SCAN predicts that AgCd2GaO4 (space group Ama2) has a reflectivity at 589 nm of 12.13 %, an index of refraction n for 589 nm light of 1.965, an Im(ñ) at 589 nm of 0.391, an index of refraction n for 193 nm light of 1.865 and an Im(ñ) at 193 nm of 0.658.

Experiment gives CO (P213) a refractive index of 1.3 (film, at 632.8 nm, 20 K, laser interferometry). SCAN0 gives CO (space group Pnma) (at 0.5 GPa) (remark: doubtful: the result may owe much to the strain of another method's geometry) a reflectivity at 589 nm of 2.627 %, an index of refraction n for 589 nm light of 1.387, an index of refraction n for 193 nm light of 1.482 and an Im(ñ) at 193 nm of 0.000.

DFT-r2SCAN predicts that Ba<sub>4</sub>PbSeI<sub>2</sub> (space group P2/m) (-3% biaxial strain in the (001) plane) has a reflectivity at 589 nm of 23.04 %, an index of refraction n for 589 nm light of 2.470, an Im(ñ) at 589 nm of 0.893, an index of refraction n for 193 nm light of 1.827 and an Im(ñ) at 193 nm of 1.428.

DFT-PBEsol predicts that Pb<sub>3</sub>HgTe<sub>4</sub> (space group P4/mmm) (at 6 GPa) has a reflectivity at 589 nm of 68.20 %, an Im(ñ) at 589 nm of 5.046, an index of refraction n for 193 nm light of 1.374 and an Im(ñ) at 193 nm of 1.881.

TM gives ZrRuSi (space group P-62m) (+4.5% uniaxial strain along [11-20]) (remark: doubtful: the k-mesh, or the interpolation on it, may be too coarse) a reflectivity at 589 nm of 53.61 %, an index of refraction n for 589 nm light of 4.195 and an Im(ñ) at 589 nm of 3.030.

HSE06+BSE predicts that cubic GeTiO<sub>3</sub> has a reflectivity at 589 nm of 27.19 % and an index of refraction n for 589 nm light of 3.179.

DFT-r2SCAN predicts that RuAl<sub>2</sub> (space group I4/mmm) (+1% uniaxial strain along [110]) has a reflectivity at 589 nm of 42.67 %, an index of refraction n for 589 nm light of 4.576, an Im(ñ) at 589 nm of 0.915, an index of refraction n for 193 nm light of 2.311 and an Im(ñ) at 193 nm of 2.510.

HSE06+BSE gives RbAlS2 (space group Immm) a reflectivity at 589 nm of 11.81 % and an index of refraction n for 589 nm light of 2.047.

DFT-PBEsol predicts that TaAs<sub>2</sub> (space group C2/m) (+0.75% shear strain between [010] and [001]) has a reflectivity at 589 nm of 49.00 %, an index of refraction n for 589 nm light of 4.840, an Im(ñ) at 589 nm of 1.963, an index of refraction n for 193 nm light of 1.717 and an Im(ñ) at 193 nm of 2.714.

DFT-PBEsol predicts that HfTaSi<sub>4</sub>C<sub>6</sub> (space group Cm) has a reflectivity at 589 nm of 29.77 %, an index of refraction n for 589 nm light of 3.330, an Im(ñ) at 589 nm of 0.465, an index of refraction n for 193 nm light of 2.176 and an Im(ñ) at 193 nm of 1.595.

DFT-r2SCAN predicts that AlB2-type HfB<sub>2</sub> (space group P6/mmm) has a reflectivity at 589 nm of 52.36 % and an index of refraction n for 589 nm light of 3.575.

OFR2 predicts that WPtCu (space group I4mm) has a reflectivity at 589 nm of 50.85 %, an index of refraction n for 589 nm light of 3.387, an Im(ñ) at 589 nm of 2.885, an index of refraction n for 193 nm light of 1.451 and an Im(ñ) at 193 nm of 2.429.

DFT-PBEsol gives Hf<sub>3</sub>Ir<sub>2</sub>PdGaAl<sub>2</sub> (space group Amm2) a reflectivity at 589 nm of 51.86 %, an Im(ñ) at 589 nm of 2.973, an index of refraction n for 193 nm light of 1.307 and an Im(ñ) at 193 nm of 2.319.

rMS-RPBEl predicts that Zr<sub>2</sub>Ta<sub>3</sub>Cr (space group R-3m) has a reflectivity at 589 nm of 60.58 %, an index of refraction n for 589 nm light of 3.921, an Im(ñ) at 589 nm of 3.945, an index of refraction n for 193 nm light of 1.454 and an Im(ñ) at 193 nm of 2.679.

TASK gives Au<sub>2</sub>Ag<sub>2</sub>Ga (space group P4/mbm) (-3% uniaxial strain along [110]) a reflectivity at 589 nm of 85.15 %, an index of refraction n for 589 nm light of 0.857, an Im(ñ) at 589 nm of 4.431, an index of refraction n for 193 nm light of 1.124 and an Im(ñ) at 193 nm of 1.452.

DFT-r2SCAN gives Co<sub>7</sub>AuIn<sub>4</sub> (space group P-6m2) a reflectivity at 589 nm of 54.71 %, an index of refraction n for 589 nm light of 2.362, an Im(ñ) at 589 nm of 3.092, an index of refraction n for 193 nm light of 1.338 and an Im(ñ) at 193 nm of 2.259.

rev-vdW-DF2 gives Rh<sub>4</sub>CuAl<sub>5</sub> (space group P4/mmm) a reflectivity at 589 nm of 53.48 %, an index of refraction n for 589 nm light of 2.388, an Im(ñ) at 589 nm of 3.009, an index of refraction n for 193 nm light of 2.023 and an Im(ñ) at 193 nm of 1.841.

HSE06+BSE gives SrPbHf<sub>2</sub>O<sub>6</sub> (space group Imm2) (-0.75% biaxial strain in the (100) plane) a reflectivity at 589 nm of 16.85 % and an index of refraction n for 589 nm light of 2.393.

MGGAC gives NbZrAl<sub>4</sub> (space group F-43m) a reflectivity at 589 nm of 52.44 %, an index of refraction n for 589 nm light of 3.682, an Im(ñ) at 589 nm of 3.007, an index of refraction n for 193 nm light of 1.374 and an Im(ñ) at 193 nm of 2.813.

DFT-PBEsol predicts that PdZrF6 (space group R-3) (at 6 GPa) has a reflectivity at 589 nm of 5.339 %, an index of refraction n for 589 nm light of 1.601, an Im(ñ) at 589 nm of 0.009, an index of refraction n for 193 nm light of 1.525 and an Im(ñ) at 193 nm of 0.182.

DFT-r2SCAN predicts that Hg3BiI3 (space group Pm) (-4.5% uniaxial strain along [010]) has a reflectivity at 589 nm of 28.11 %, an index of refraction n for 589 nm light of 3.069, an index of refraction n for 193 nm light of 1.699 and an Im(ñ) at 193 nm of 1.509.

DFT-r2SCAN gives Zn<sub>2</sub>N (space group P4<sub>2</sub>/mnm) (on the lattice of Co2N) a reflectivity at 589 nm of 22.55 %, an index of refraction n for 589 nm light of 0.814, an Im(ñ) at 589 nm of 0.956, an index of refraction n for 193 nm light of 1.828 and an Im(ñ) at 193 nm of 1.094.

TASK gives FeNi<sub>2</sub>Al<sub>3</sub> (space group P4/mmm) a reflectivity at 589 nm of 48.85 %, an index of refraction n for 589 nm light of 2.278, an Im(ñ) at 589 nm of 2.659, an index of refraction n for 193 nm light of 2.021 and an Im(ñ) at 193 nm of 2.032.

BEEF-vdW predicts that InAlNSb (space group P3m1) has a reflectivity at 589 nm of 26.19 %, an index of refraction n for 589 nm light of 3.066, an Im(ñ) at 589 nm of 0.290, an index of refraction n for 193 nm light of 1.405 and an Im(ñ) at 193 nm of 2.418.